Calculated properties

According to r2SCAN+rVV10, Pt₃Bi₄Te₂ (space group P31m, #157) has an absorption of a small sphere in water (400 to 700 nm) of 14 μm²/μm³ and an absorption of a small sphere in water (700 to 1350 nm) of 4.6 μm²/μm³.
According to DFT-r2SCAN, SrAg₅Ga₂ (space group Immm, #71) has a reflectance (450 nm) of 64 %, a reflectance (550 nm) of 77 %, a reflectance (633 nm) of 77 % and a reflectance (650 nm) of 77 %.
According to DFT-HSE06, K2Li3IrO6 (space group C2/m) has a calculated least direct gap of 1.25 eV.
At the DFT-r2SCAN level, Sc₄GaTe₃ (space group P2/c, #13) shows an elastic constant (C44) of 46.0 GPa, an elastic constant (C55) of 49.0 GPa, an elastic constant (C66) of 38.2 GPa, an elastic constant (C15) of -13.6 GPa, an elastic constant (C25) of 10.8 GPa and an elastic constant (C35) of -0.8 GPa.
According to r2SCAN+U, Na₂CeNpBr₈ (space group P-1, #2) has an energy above hull of 41 meV/atom and a density of 4.21 g/cm³.
According to DFT-r2SCAN, La6RhIr3 (space group P21/m) has a mean Bader basin volume (La) of 25.3 Å³, a mean Bader basin volume (Rh) of 32.6 Å³ and a mean Bader basin volume (Ir) of 34.3 Å³.
At the r2SCAN+U level, MgCrSi₂O₆ (space group Pbca, #61) shows a mean Bader basin volume (Mg) of 4.6 Å³, a mean Bader basin volume (Cr) of 11.1 Å³, a mean Bader basin volume (Si) of 2.8 Å³ and a mean Bader basin volume (O) of 14.5 Å³.
At the DFT-r2SCAN level, Ba₂PrPaO₆ (space group P2₁/c, #14) shows a mean electron effective mass of 37.00 electron masses.
At the r2SCAN shifted to the HSE06 gap level, β-berlinite (aluminum phosphate) shows a refractive index at long wavelengths of 1.47, an electronic permittivity of 2.17, a refractive index at 589 nm of 1.48, a birefringence at long wavelengths of 0.000, a birefringence at 589 nm of 0.000 and a Abbe number of 90. As measured, AlPO4 (P3221) has an electronic permittivity of 2.32 (in the basal plane, optical value quoted from Weber's handbook). As measured, AlPO4 (berlinite) has a refractive index of 1.529 (at 589 nm, single tabulated index).
According to DFT-r2SCAN, Sc₅Mg₂Ni₂Pd (space group P4/mbm, #127) has a mean Bader basin volume (Sc) of 13.5 Å³, a mean Bader basin volume (Mg) of 15.5 Å³, a mean Bader basin volume (Ni) of 32.6 Å³ and a mean Bader basin volume (Pd) of 32.8 Å³.
According to DFT-r2SCAN, SrCa₂Ga₂Si₂ (space group Immm, #71) has a volume of 25 Å³ per atom.
According to DFT-HSE06, Ag2MnAuBr6 (space group R3) has a calculated band gap of 0.0 eV.
According to DFT-HSE06, La4Cu2ZnMoO12 (space group C2/m) has a calculated band gap of 3.4 eV.
At the DFT-HSE06 level, RbVI₃ (space group P6₃cm, #185) shows a sizes of the largest moments within atomic spheres (V) of 2.67 μB. In the lab, it shows an ordered moment of 1.44 μB (for V, neutron diffraction).
According to r2SCAN+rVV10, Fr₂B₂S₅ (space group Cmcm, #63) has a nearest neighbours (B–S) of 1.75 Å and a nearest neighbours (Fr–S) of 3.54 Å.
According to r2SCAN+U, CaNiO3 (space group P63/mmc) has a hole mass (in the ab plane) of 1.2 m_e and a hole mass (along c) of 3.0 m_e.
At the DFT-r2SCAN level, FePt₂Al₄ (space group R-3m, #166) shows a field gradient Vzz (Fe) of -4.91 ×10²¹ V/m² and a field gradient's asymmetry (Fe) of 0.17.
At the DFT-r2SCAN level, Sc₂CuAl₈ (space group P4/mmm, #123) shows an electrons per atom (filled shells, Sc 3d) of 2.2, a band centre from the Fermi level (filled shells, Sc 3d) of -2.22 eV, an electrons per atom (filled shells, Cu 3d) of 9.7, a band centre from the Fermi level (filled shells, Cu 3d) of -4.84 eV, an electrons per atom (filled shells, Al 3p) of 2.2 and a band centre from the Fermi level (filled shells, Al 3p) of -3.83 eV.
According to DFT-r2SCAN, Sr₂CuGa (space group P2₁/m, #11) has an interband ε2 (0.5 eV) of 61, an interband ε2 (0.75 eV) of 46, an interband ε2 (1 eV) of 23, an interband ε2 (1.25 eV) of 16, an interband ε2 (1.5 eV) of 13 and an interband ε2 (2 eV) of 10.
At the r2SCAN+U+rVV10 level, FeIrCl₆ (space group P-31c, #163) shows a mean Bader basin volume (Fe) of 9.2 Å³, a mean Bader basin volume (Ir) of 14.6 Å³ and a mean Bader basin volume (Cl) of 25.8 Å³.
According to r2SCAN+U, RbCrSnO₄ (space group Pm, #6) has a quadrupole coupling size (Cr) of 6.62 MHz, a highest NQR line (Cr) of 3.37 MHz, a field gradient Vzz (Sn) of 9.74 ×10²¹ V/m² and a field gradient's asymmetry (Sn) of 0.41.
According to DFT-r2SCAN, titanium niobium oxide (space group P1, #1) has a nearest neighbours (Ti–O) of 1.74 Å and a nearest neighbours (Nb–O) of 1.77 Å.
According to DFT-r2SCAN, SrO₃ (space group Aea2, #41) has a mean Bader basin volume (Sr) of 16.9 Å³ and a mean Bader basin volume (O) of 13.4 Å³.
At the DFT-r2SCAN level, ScMo₂AlC₂ MAX phase shows a reflectance (450 nm) of 40 %, a reflectance (550 nm) of 42 %, a reflectance (633 nm) of 45 % and a reflectance (650 nm) of 46 %.